Computed values

SevenNet-l3i5 (machine-learned potential) gives tetragonal In₄MnPd₅ [P4/mmm, no. 123] (remark: not the ground state; without LO-TO splitting) a highest-frequency Γ mode without LO–TO splitting of 173 cm^-1.
r²SCAN predicts that tetragonal SrWNiAs₂ [I4̄m2, no. 119] (remark: without LO-TO splitting) has a highest-frequency Γ mode without LO–TO splitting of 267 cm^-1.
PET-OMat-S (machine-learned potential) gives monoclinic Sr₂Fe₂BiSbN [Cm, no. 8] (remark: without LO-TO splitting) a highest-frequency Γ mode without LO–TO splitting of 880 cm^-1.
GGA-PBEsol predicts that orthorhombic HfNiSi₃ [Cmmm, no. 65] (remark: without LO-TO splitting) has a highest-frequency Γ mode without LO–TO splitting of 526 cm^-1.
BEEF-vdW predicts that tetragonal MoRu₂Ni [P4/mmm, no. 123] (remark: without LO-TO splitting) has a highest-frequency Γ mode without LO–TO splitting of 215 cm^-1.
MACE-MPA-0 (machine-learned potential) predicts that trigonal CuPt₄Ag₃ [P3m1, no. 156] (remark: without LO-TO splitting) has a highest-frequency Γ mode without LO–TO splitting of 199 cm^-1.
MACE-MPA-0 (machine-learned potential) gives YSc2InC [P4/mmm] (remark: without LO-TO splitting) a highest-frequency Γ mode without LO–TO splitting of 356 cm^-1.
GGA-PBEsol predicts that trigonal Cu₂TeSe₆ [P3̄1m, no. 162] (remark: without LO-TO splitting) has a highest-frequency Γ mode without LO–TO splitting of 184 cm^-1.
GGA-PBEsol predicts that MgTiCuGa [Pmmm] (remark: without LO-TO splitting) has a highest-frequency Γ mode without LO–TO splitting of 320 cm^-1.
SevenNet-l3i5 (machine-learned potential) gives rhombohedral WRu₄NiAl₂ [R3̄m, no. 166] (remark: without LO-TO splitting) a highest-frequency Γ mode without LO–TO splitting of 292 cm^-1.
DFT-LDA gives B1 cadmium monoxide (under uniaxial strain of +1.5% in the [001] direction) (remark: without LO-TO splitting) a highest-frequency Γ mode without LO–TO splitting of 283 cm^-1. In the lab, unstrained CdO (rocksalt, Fm-3m) shows a highest zone-centre phonon of 262 cm⁻¹ (infrared measurements).
DFT-LDA gives rhombohedral CaYPTe [R3m, no. 160] (remark: without LO-TO splitting) a highest-frequency Γ mode without LO–TO splitting of 262 cm^-1.
DFT-LDA gives MnAuNiAl [Pmmm] (remark: not the ground state; without LO-TO splitting) a highest-frequency Γ mode without LO–TO splitting of 332 cm^-1.
SevenNet-0 (machine-learned potential) predicts that rhombohedral CdFeC₂O₆ [R3̄, no. 148] (remark: without LO-TO splitting) has a highest-frequency Γ mode without LO–TO splitting of 1339 cm^-1.
GGA-PBEsol predicts that cubic Cu₃Mg [Pm3̄m, no. 221] (remark: without LO-TO splitting) has a highest-frequency Γ mode without LO–TO splitting of 312 cm^-1.
GGA-PBEsol gives trigonal Ca₂YSe₃ [P3̄m1, no. 164] (remark: without LO-TO splitting) a highest-frequency Γ mode without LO–TO splitting of 242 cm^-1.
PET-OMAD-S (machine-learned potential) predicts that tetragonal BAlPSb [P4̄m2, no. 115] (remark: without LO-TO splitting) has a highest-frequency Γ mode without LO–TO splitting of 613 cm^-1.
GGA-PBEsol gives rhombohedral Mn₅Ge [R32, no. 155] (remark: not the ground state; without LO-TO splitting) a highest-frequency Γ mode without LO–TO splitting of 321 cm^-1.
GGA-PBEsol gives rhombohedral Fe₂IrB₃ [R32, no. 155] (remark: without LO-TO splitting) a highest-frequency Γ mode without LO–TO splitting of 674 cm^-1.
GGA-PBEsol predicts that TiPt2Al5 [I4/mmm] (remark: without LO-TO splitting) has a highest-frequency Γ mode without LO–TO splitting of 343 cm^-1.
PET-OMat-S (machine-learned potential) predicts that monoclinic PtAu₃Pd₃Al [C2/c, no. 15] (remark: without LO-TO splitting) has a highest-frequency Γ mode without LO–TO splitting of 221 cm^-1.
SevenNet-0 (machine-learned potential) predicts that tetragonal ScPd₂Ga₇ [I4/mmm, no. 139] (remark: without LO-TO splitting) has a highest-frequency Γ mode without LO–TO splitting of 189 cm^-1.
DFT-LDA gives rhombohedral RbBiSTe [R3m, no. 160] (remark: without LO-TO splitting) a highest-frequency Γ mode without LO–TO splitting of 212 cm^-1.
GGA-PBEsol gives tetragonal CdSc₂CSn [P4/mmm, no. 123] (remark: without LO-TO splitting) a highest-frequency Γ mode without LO–TO splitting of 589 cm^-1.